A tin-on-germanium substitution (Sn(Ge)) in Cu2GeS3 [Cmc21, #36] (1 out of 6) was studied in DD-r2SCANH, where its calculated widest gap near the Fermi level equals 1.199 eV and its calculated gap between filled and empty levels equals 1.199 eV. Measurements on undoped Cu2GeS3 (Cc) find a band gap of 1.59 eV (exciton photoluminescence).
Within GGA-PBEsol, an oxygen-on-phosphorus substitution (O(P)) (site 3 of 4) in Ga4Al3P7 [I-4m2, #119] (O doping level: 7.14%) (remark: doubtful: the cells may differ in a second way, such as a distortion that only some of them made, so their differences needn't come from the stated change) is found to have a calculated widest gap near the Fermi level of 0.610 eV.